rhombohedral AlAu4 (space group R-3m), Ga at the Al position (Ga_Al), 1/7 substitution / PET-MAD-S 1.6 (machine-learned potential) / substitution energy 0.56 eV
Nb3Mo4 (space group C2/m), (110) surface, 8.7 Å film / PBE / work function 4.06 eV
(11-20) trigonal ZnGeN2 surface (space group P3m1), 6.4 Å thick film / PBE / ionization energy 5.37 eV
tetragonal Sn3CuO4 (space group P4mm), Sb at the Sn position (Sb_Sn) (site 1 of 3), 1/12 substitution / rev-vdW-DF2 / density of states within about 0.4 eV of the Fermi level 0.122 states/eV per atom
3C-SiC / PBE / shear modulus (Hill average) 185.0 GPa / Young's modulus (Hill average) 430.6 GPa / elastic constant C11 383.1 GPa / elastic constant C12 128.8 GPa / elastic constant C44 237.8 GPa / Poisson's ratio (Hill average) 0.164; vs experiment: shear modulus = 191 GPa (β), Young's modulus = 480 GPa (β, zincblende), C11 = 390 GPa (cubic), C12 = 142 GPa (zinc blende (3C, beta), quoted earlier experiment), C44 = 256 GPa (cubic), Poisson's ratio = 0.16 (β, cubic, polycrystal, CVD material)
(0001) β-Si3N4 surface (space group P63/m), 7.3 Å thick film / PBE+D3 / electron affinity 3.80 eV; vs experiment: Si3N4 (amorphous): electron affinity = 2.1 eV
rhombohedral NbTaLi2O6 (space group R3), W at the Nb position (W_Nb), 1/4 substitution / PBE / calculated widest gap near the Fermi level 2.857 eV / calculated gap between filled and empty levels 0.000 eV
monoclinic NbZrHfTe6 (space group Cm) / PBE+D3(BJ) / density of states within about 0.2 eV of the Fermi level 0.533 states/eV per atom
orthorhombic AlKSb4 (space group Pnma) / r2SCAN+D3(BJ) / calculated widest gap near the Fermi level 0.431 eV / calculated gap between filled and empty levels 0.431 eV
(100) tetragonal Cu2SrS2 surface (space group I4/mmm), 11.2 Å thick film / LDA / ionization energy 3.89 eV
MoRh (space group R-3m), Ni substituting for Rh, under -1% of biaxial strain in the (0001) plane ({111} on the underlying cubic axes), 1 in 16 / PBEsol / lattice constant a 2.694 Å / lattice constant c 13.48 Å / mean distance from the doped site to its 12 nearest neighbours 2.694 Å / change in volume per atom -0.265 %
cubic ordered AuAl1.25Ga0.75 (space group P-43m), neutral Al vacancy defect (Vac_Al) (site 2 of 3), 24-site supercell / PBE+D3(BJ) / density of states within about 0.4 eV of the Fermi level 0.344 states/eV per atom
CoTa2O6 (space group P42/mnm), (001) surface, 9.0 Å film / PBEsol / work function 5.42 eV
CoPd, (001) film, about 9 Å thick ({311} on the underlying cubic axes), with Rh for the outermost Pd / PBEsol / work function 4.87 eV
(001) rock-salt CaO surface, 7.2 Å thick film / SevenNet-0 (machine-learned potential) / surface energy 0.62 J/m2; vs experiment: CaO (Fm-3m): mean surface energy = 1.31 J/m² (heat of solution)
C54 TiGe2 (space group Fddd), (001) surface, 8.7 Å film / PBEsol / mean distance to the nearest neighbour 2.608 Å / distance between the film's outermost nuclei 6.754 Å / shortest distance between two atoms 2.564 Å
Mg5Au (space group R32), (10-10) surface, 7.7 Å film / PBE / density of states within about 0.2 eV of the Fermi level 0.488 states/eV per atom
monoclinic AlLiSi2O6 (space group C2/c) / PBE+D3(BJ) (remark: doubtful: it includes the strain energy of another functional's geometry) / energy of formation -2.81 eV/atom; vs experiment: formation enthalpy = -3053.5 kJ/mol (α-spodumene, 298.15 K)
tetragonal LaGe2TaO8 (space group I-4m2) / HSE06 / calculated band gap 4.65 eV
hexagonal VAlC2 (space group P63mc) / PBEsol / elastic constant C13 115.4 GPa / elastic constant C33 178.2 GPa / elastic constant C44 65.84 GPa
tetragonal AlTi2YN4 (space group P-42m) / PBEsol / volume 12.8 Å³/atom
(100) tetragonal ordered AgI0.5Br0.5 surface (space group P4/nmm), 8.6 Å thick film / PBE+D3(BJ) (remark: doubtful: it includes the strain energy of another functional's geometry) / surface energy 0.32 J/m2
(10-10) 2H-GaSb surface, 3.7 Å thick film / PET-OMat-S (machine-learned potential) / surface energy 0.35 J/m2
triclinic ZnCd2MgTe2S2 (space group P1) / PET-OMat-S (machine-learned potential) / transverse speed of sound in a polycrystal 1.964 km/s / elastic Debye temperature 214.7 K
ordered GaSe0.5S0.5, isolated sheet / r²SCAN / calculated band gap 2.54 eV
trigonal Ga3SbAs2 (space group P3m1) / r2SCAN+rVV10 / calculated gap between filled and empty levels 0.000 eV
AlB2-type YB2 (space group P6/mmm), Sc substituting for Y, 1 in 8 / LDA (remark: doubtful: it includes the strain energy of another functional's geometry) / substitution energy -0.51 eV
Sc4AlCu3 (space group Im-3m) / MACE-MPA-0 (machine-learned potential) / energy of formation -0.31 eV/atom
(010) monoclinic ordered In0.75Ga0.25Sb surface (space group Cm), 6.9 Å thick film / PET-MAD-S 1.6 (machine-learned potential) / surface energy 0.50 J/m2
cubic NbCs2SbO6 (space group Fm-3m) / LDA / shear modulus (Hill average) 122.0 GPa / Young's modulus (Hill average) 297.4 GPa / Poisson's ratio (Hill average) 0.218 / longitudinal speed of sound in a polycrystal 6.871 km/s / transverse speed of sound in a polycrystal 4.124 km/s / elastic Debye temperature 572.7 K
(110) fcc ScH2 surface, 5.0 Å thick film / r²SCAN / work function 2.14 eV
rhombohedral TlLuPI (space group R3m) / HSE06@PBE / calculated band gap 2.13 eV